Calculated properties

## Fe3Co5 in Pmm2, on the lattice of Ir3Co5
DFT-r2SCAN results
remark: doubtful: a control may not isolate what it is meant to, or may not be quite as described
density of states within about 0.2 eV of the Fermi level: 0.775 states/eV per atom
spin polarisation near the Fermi level: -66.16 %
largest spin moment on one atom: 2.961 μB

## CuInTe2 in Pmn21, +3% biaxial strain in the (001) plane
DFT-r2SCAN results
volume: 31.1 Å³ per atom
observed: unstrained CuInTe2 (I-42d): volume = 29.33 Å³/atom (diffraction)